Calculated properties

crystal & symmetry & experiment & method & formation energy per atom [eV atom⁻¹] \\
\hline
LaTe3 & Cmcm & - & r2SCAN+rVV10 & -1.3 \\
Ag$_{2}$CdO$_{4}$Si & #33 & - & r2SCAN+rVV10 & -1.5 \\
Ca$_{2}$O$_{6}$SbSc & #146 & - & HSE06 & -2.8 \\
Li$_{2}$S$_{4}$SiZn & #82 & - & HSE06 & -1.1 \\
SiTiZr$_{2}$ & #82 & - & PBE & -0.5 \\
antifluorite potassium hexachloroplatinate & - & formation enthalpy -299.5 kcal/mol, or -1.443 eV/atom (298 K) & r2SCAN & -1.5 \\
O$_{5}$Sr$_{2}$Ti$_{2}$ & #123 & - & PBEsol & -3.0 \\
AlNiZr & #189 & - & PBEsol & -0.7 \\
CaCuBeSi2 & I-4m2 & - & r2SCAN+rVV10 & -0.4 \\
cadmium hydroxychloride (Cd(OH)Cl) & #186 & formation enthalpy -498 kJ/mol (powder, 298 K, observed value from the National Bureau of Standards thermochemical tables) & r2SCAN+rVV10 & -1.3 \\
BaO$_{6}$PbTi$_{2}$ & #38 & - & r2SCAN & -3.0 \\
L12 Co$_{3}$Ti & - & - & PBE & -0.3 \\
BeSiTh & #109 & - & r2SCAN+rVV10 & -0.7 \\
AsAuBa & #63 & - & r2SCAN+rVV10 & -1.0 \\
Ge2P2S6 & P-1 & - & r2SCAN+rVV10 & -0.3 \\
GeLi$_{2}$Pt & #216 & - & r2SCAN & -0.7 \\
TmAg2SbS4 & C2 & - & r2SCAN+rVV10 & -0.9 \\
Li4Mg2Pd3Si3 & P3m1 & - & r2SCAN & -0.5 \\
BaThO3 & Pm-3m & - & HSE06 & -3.4 \\
potassium tetrafluoroaurate (KAuF$_{4}$) & #140 & - & r2SCAN+rVV10 & -2.0 \\
BeO$_{5}$Si$_{2}$ & #13 & - & r2SCAN & -3.0 \\
BaGe$_{2}$Mg & #62 & - & PBEsol & -0.5 \\
potassium strontium carbonate fluoride (KSr(CO$_{3}$)F) & #187 & - & r2SCAN & -2.6 \\
SrCa2CdO4 & Cmmm & - & r2SCAN & -2.6 \\
CdGeLi$_{2}$ & #216 & - & r2SCAN & -0.3 \\
thallium chloride (TlCl) & #141 & TlCl (Pm-3m): formation enthalpy -205.2 kJ/mol (298 K) & r2SCAN+rVV10 & -1.2 \\
KBi(IO3)4 & Pnc2 & - & r2SCAN+rVV10 & -0.7 \\
AgBaP & #194 & - & PBEsol & -0.8 \\
MgPdPt & #44 & - & r2SCAN & -0.6 \\
RaSr3 & Pm-3m & - & r2SCAN & 0.0 \\
CsCuCdS2 & P3m1 & - & r2SCAN+rVV10 & -0.8 \\
KHfS2 & P63/mmc & - & PBE & -1.4 \\